r2SCAN+U gives triclinic FeV₄O₁₂ (iron vanadium oxide) (P1) a cell volume per atom of 13.9 Å^3/atom.
r²SCAN gives orthorhombic Ba-Mg-Ga compound Ba₄MgGa₃ (Pmm2) a cell volume per atom of 37.1 Å^3/atom.
r²SCAN gives monoclinic Zr₂CuSi (zirconium copper silicide) (P2₁/m) a cell volume per atom of 17.9 Å^3/atom.
r2SCAN+rVV10 predicts that rhombohedral YTa₆Cl₁₈ (yttrium tantalum chloride) (R3̄) has a cell volume per atom of 24.8 Å^3/atom.
r²SCAN gives triclinic Li₂NbO₃ (lithium niobium oxide) (P1̄) a cell volume per atom of 9.4 Å^3/atom.
r2SCAN+D3 gives hcp Tm (P63/mmc) a cell volume per atom of 29.9 Å^3/atom. In the lab, Tm (P63/mmc) shows a volume of 30.27 Å³/atom (diffraction).
r²SCAN predicts that cubic Ti-Mn compound TiMn (Fd3̄m) has a cell volume per atom of 16.1 Å^3/atom.
r2SCAN+rVV10 predicts that Rb2ScNpS4 (P2/m) has a cell volume per atom of 26.3 Å^3/atom.
r2SCAN+rVV10 gives orthorhombic Ba₂P (barium phosphide) (Cmce) a cell volume per atom of 49.1 Å^3/atom.
r2SCAN+U+rVV10 gives NH4CoCl3 (P1) a cell volume per atom of 13.7 Å^3/atom.
r2SCAN+U+rVV10 gives monoclinic TiF₂ (titanium fluoride) (Pc) a cell volume per atom of 12.1 Å^3/atom. Experiment gives TiF2 (Fm-3m) a volume of 11.42 Å³/atom (diffraction).
MS2 gives tetragonal Rh-Ti-Sn compound Rh₂TiSn (I4/mmm) a cell volume per atom of 15.3 Å^3/atom.
r²SCAN gives Rb2BiF6 (P21/c) a cell volume per atom of 20.4 Å^3/atom.
r²SCAN gives Sr5NbN4F2 (Amm2) a cell volume per atom of 18.9 Å^3/atom.
r²SCAN gives Ba7Bi(BO3)6 (R-3) a cell volume per atom of 15.3 Å^3/atom.
revTPSS gives orthorhombic SbSBr (Pnma) a cell volume per atom of 27.7 Å^3/atom. In experiments on SbSBr (Pnma), the volume is 26.01 Å³/atom (diffraction).